First-principles data

Nb6TaMo4Ti [Immm] by PBEsol -> volume 17 Å³/atom
Sn4Cd2Te5S [Cmmm] by r2SCAN+SOC -> volume 30 Å³/atom
Zr2Pt3Si4 [Cmce] by r2SCAN -> volume 16 Å³/atom
orthorhombic Cu3AsS4 [Fmm2, no. 42] by r2SCAN -> volume 18 Å³/atom; vs experiment: Cu3AsS4 (Pmn21): volume = 18.46 Å³/atom (diffraction)
La2RuAlO6 [R-3] by SevenNet-0 (machine-learned potential) -> volume 12 Å³/atom
tetragonal IrNi3Mo2Hg2 [I4mm, no. 107] by SG4 -> volume 14 Å³/atom
Cd2AgInS4 [Cm] by PET-MAD-S 1.6 (machine-learned potential) -> volume 25 Å³/atom
orthorhombic AlRhIrCa2 [Imm2, no. 44] by PET-MAD-S 1.6 (machine-learned potential) -> volume 20 Å³/atom
monoclinic AlFeMnB2 [C2/m, no. 12] by SevenNet-l3i5 (machine-learned potential) -> volume 9 Å³/atom
orthorhombic Hf2AgCuK2S6 [Amm2, no. 38] by PET-OMat-S (machine-learned potential) -> volume 22 Å³/atom
GeTe [Fmmm] by rVV10 (remark: doubtful: it relaxed to a cell whose proportions differ from the given one's by over 8%) -> volume 29 Å³/atom; vs experiment: GeTe (Fm-3m): volume = 26.81 Å³/atom (diffraction)
monoclinic W5Nb2Al [Pm, no. 6] by r2SCAN -> volume 16 Å³/atom